First-principles data

Compound & Space group & Functional & Result & measured \\
\hline
orthorhombic CsBi₃Se₅ & #62 & rVV10 & lattice constant a 22.610 Å; lattice constant b 4.228 Å; lattice constant c 12.637 Å & a = 22.74, b = 4.171, c = 12.472 Å (293 K, diffraction, on the paper's own axes) \\
LuAg2 & I4/mmm & r2SCAN & cohesive energy 3.65 eV per atom & - \\